Calculated properties

With r2SCAN+rVV10, we obtain for monoclinic C6H4AgNO2 (#14) an atomic volume of 10 Å3/atom. In experiments on it, the volume is 10.17 Å³/atom (110 K, diffraction).

Calculations on triclinic C11H8CdClN3S (#2) with r2SCAN+rVV10 yield an elastic shear modulus of 6.7 GPa, an E of 17.7 GPa, a ν of 0.32, a mass density of 2.07 g/cm^3, a bulk modulus (K) of 14.3 GPa and a universal elastic anisotropy index of 5.2.

Calculations on NaLi2SiF8 (P2/m) with DFT-HSE06 yield a computed band gap of 3.8 eV.

Calculations on hexagonal AlHfRh (#189) with DFT-r2SCAN yield a ρλ along the worst axis of 27.7 ×10⁻¹⁶ Ω m².

Calculations on tetragonal Ba2Pt4Sn3Zn (#115) with DFT-r2SCAN yield an Im ε_inter at ħω = 3 eV of 7.4 and an Im ε_inter at ħω = 5 eV of 6.0.

Calculations on tetragonal ordered Zr0.75Ti0.25O2 (#121) with r2SCAN shifted to the HSE06 gap yield a long-wavelength refractive index of 2.18, a high-frequency dielectric constant ε∞ of 4.77, a RI at 589 nm of 2.23, a static electronic birefringence of 0.111, a Δn at 589 nm of 0.122 and a νd of 36.

With DFT-r2SCAN, we obtain for breithauptite (NiSb) an average net Bader charge per Ni atom of -0.20 e and an average net Bader charge per Sb atom of 0.20 e.

With r2SCAN+rVV10, we obtain for orthorhombic ILa2Si2 (#74) a ρλ along the worst axis of 180 ×10⁻¹⁶ Ω m².

With r2SCAN shifted to the HSE06 gap, we obtain for monoclinic CdNp3O12Rb2 (#15) a long-wavelength refractive index of 1.96, a high-frequency dielectric constant ε∞ of 3.84, a RI at 589 nm of 2.02, a static electronic birefringence of 0.034, a Δn at 589 nm of 0.066 and a νd of 19.

With r2SCAN+rVV10, we obtain for tetragonal Cl5Hg2Pa (#139) a N(EF) of 0.65 per eV per atom.

Calculations on rhombohedral As2CaCu4 (#166) with DFT-r2SCAN yield an average interband dielectric loss factor ε″ over the 800–2500 nm band of 5.8.

Calculations on trigonal GaH2N (#156) with r2SCAN + SOC yield a spin splitting of the valence band of 0.00 meV and a spin splitting ΔCB of 0.00 meV.

With DFT-r2SCAN, we obtain for AgAu6Al2 (C2/m) a number of 4d electrons per silver atom in filled states of 9.9, an occupied Ag 4d band centre relative to EF of -4.39 eV, a number of 5d electrons per gold atom in filled states of 9.7, an occupied Au 5d band centre relative to EF of -4.76 eV, a number of 3p electrons per aluminum atom in filled states of 2.3 and an occupied Al 3p band centre relative to EF of -4.28 eV.

With DFT-r2SCAN, we obtain for cubic Al7Pd16Zr6 (#225) an atomic volume of 16 Å3/atom.

Calculations on rhombohedral H6RuU (#166) with DFT-r2SCAN yield an energy above the convex hull of 2 meV/atom, an E_coh of 3.50 eV per atom, a mass density of 8.90 g/cm^3 and a formation energy per atom including spin-orbit coupling of -0.280 eV per atom.

Calculations on ZrTi5Co6 (Cmmm) with DFT-r2SCAN yield a Zr 4d projected DOS at the Fermi level (states/eV per Zr atom) of 0.66, a Ti 3d projected DOS at the Fermi level (states/eV per Ti atom) of 0.76 and a Co 3d projected DOS at the Fermi level (states/eV per Co atom) of 0.20.

With DFT-r2SCAN, we obtain for orthorhombic KO4SrV (#62) (remark: elastically unstable) a 11 component of the elastic stiffness tensor in Voigt notation of 123 GPa, a 12 component of the elastic stiffness tensor in Voigt notation of 31.8 GPa, a 13 component of the elastic stiffness tensor in Voigt notation of 37.7 GPa, a 22 component of the elastic stiffness tensor in Voigt notation of 94.0 GPa, a 23 component of the elastic stiffness tensor in Voigt notation of 35.1 GPa and a 33 component of the elastic stiffness tensor in Voigt notation of 121 GPa.

With DFT-r2SCAN, we obtain for monoclinic CoPdTa (#12) a ΔHf of -0.3 eV per atom.

With r2SCAN+U, we obtain for monoclinic CuO5OsPb (#15) an atomic volume of 14 Å3/atom.

Calculations on monoclinic Ba2InSn3 (#8) with DFT-r2SCAN yield a N(EF) of 0.43 per eV per atom.

With DFT-HSE06, we obtain for monoclinic C5H6O7U (#4) a computed band gap of 4.5 eV.

Calculations on tetragonal Au7Ca2In (#115) with DFT-r2SCAN yield a density of states at the Fermi energy including spin-orbit interaction of 0.32 per eV per atom.

With DFT-r2SCAN, we obtain for V2MoPt (P4/mmm) (remark: metallic, and in good metals electrons carry most of the heat) a Pugh ratio (K/G) of 2.56, a longitudinal elastic wave velocity (vl) of 5.37 km/s, a transverse speed of sound of 2.72 km/s, a vm of 3.05 km/s, a T_Debye of 373 K and a κ_min of 1.0 W/m·K.

Calculations on monoclinic C12H19N3O4 (#7) with r2SCAN+rVV10 yield an atomic volume of 9 Å3/atom.

Calculations on monoclinic F8Sn2Zr (#12) with r2SCAN+rVV10 yield an electric field gradient Vzz at Zr of -12.3 ×10²¹ V/m², an EFG asymmetry parameter η at the Zr site of 0.66, a magnitude of the Zr quadrupole coupling constant of 52.4 MHz, a highest Zr NQR frequency of 14.7 MHz, an electric field gradient Vzz at Sn of -15.8 ×10²¹ V/m² and an EFG asymmetry parameter η at the Sn site of 0.49.

Calculations on monoclinic AsLa5Te5 (#12) with r2SCAN+rVV10 yield a number of 5d electrons per lanthanum atom in filled states of 2.0, a number of 4f electrons per lanthanum atom in filled states of 0.2, an occupied La 4f band centre relative to EF of -2.44 eV, a number of 4s electrons per arsenic atom in filled states of 1.5, an occupied As 4s band centre relative to EF of -10.60 eV and a number of 4p electrons per arsenic atom in filled states of 3.8.

Calculations on C8H18Br4Si2 (P-1) with r2SCAN+rVV10 shifted to the HSE06 gap yield a long-wavelength refractive index of 1.73, a high-frequency dielectric constant ε∞ of 2.98, a RI at 589 nm of 1.76, a static electronic birefringence of 0.075, a Δn at 589 nm of 0.080 and a νd of 36.

Calculations on cubic InIrPdSc (#216) with DFT-r2SCAN yield a density of states at the Fermi energy including spin-orbit interaction of 0.49 per eV per atom.

With r2SCAN+rVV10, we obtain for Zn3PBr2F (Pm) an electron DOS effective mass of 0.27 m0, a conduction band effective density of states Nc at 300 K of 3.6e+18 per cm³, an energy of the next conduction band above the lowest one of 1.11 eV, an effective mass (holes) of 0.47 m0, a mdh* of 0.96 m0 and an effective valence band density of states (300 K) of 2.4e+19 per cm³.

Calculations on orthorhombic Ca3Ga2Ir2 (#57) with DFT-r2SCAN yield a Ca 3d projected DOS at the Fermi level (states/eV per Ca atom) of 0.20, an Ir 5d projected DOS at the Fermi level (states/eV per Ir atom) of 0.33, a Ga 4s projected DOS at the Fermi level (states/eV per Ga atom) of 0.033 and a Ga 4p projected DOS at the Fermi level (states/eV per Ga atom) of 0.53.

Calculations on Sc6TeO12 (R-3) with DFT-r2SCAN yield a number of 3d electrons per scandium atom in filled states of 1.2, a mean energy of the filled scandium 3d states measured from the valence band edge of -2.30 eV, a number of 5s electrons per tellurium atom in filled states of 0.7, a mean energy of the filled tellurium 5s states measured from the valence band edge of -9.04 eV, a number of 5p electrons per tellurium atom in filled states of 1.2 and a mean energy of the filled tellurium 5p states measured from the valence band edge of -5.23 eV.

With r2SCAN+U, we obtain for tetragonal CaFeNa2O4 (#82) an in-plane electron effective mass m*ab of 4.4 m0 and a me* along c of 6.7 m0.